crystal; space group; system; theory; remark; result; measured
tetragonal Ag₂Cu₂O₃ (silver copper oxide); I4₁/amd; -; DFT-r2SCAN; -; magnetization M 0.00 μB per atom; -
cubic NaSr₁₅Co₈Nb₈O₄₈; F4̄3m; -; r2SCAN+U; -; E_f -2.74 eV/atom; -
rhombohedral Rb₂Sn₂O₃ (rubidium tin oxide); R3̄m; -; r2SCAN+rVV10; -; average volume per atom 22.7 Å^3/atom; volume = 23.07 Å³/atom (diffraction)
Cu8Si; I4/mmm; (301) surface; RPBE; on (301), nearest to Cu; RPBE activation energy for O₂ dissociation from the gas phase 0.13 eV; -